Computed values

1. coloradoite (HgTe): B3PW91 calculated band-gap energy 0.00 eV [experimental value: band gap 0 eV (a semimetal, at an unstated temperature)]
2. ordered W0.5Mo0.5S2 (P-6m2), [1-100]–[0001] shear strain: +1.8%: B3LYP calculated minimum direct band gap 2.554 eV [experimental value: unstrained W0.5Mo0.5S2 (alloy, P63/mmc): smallest direct gap 1.86 eV (300 K, A exciton transition energy, exciton binding not added)]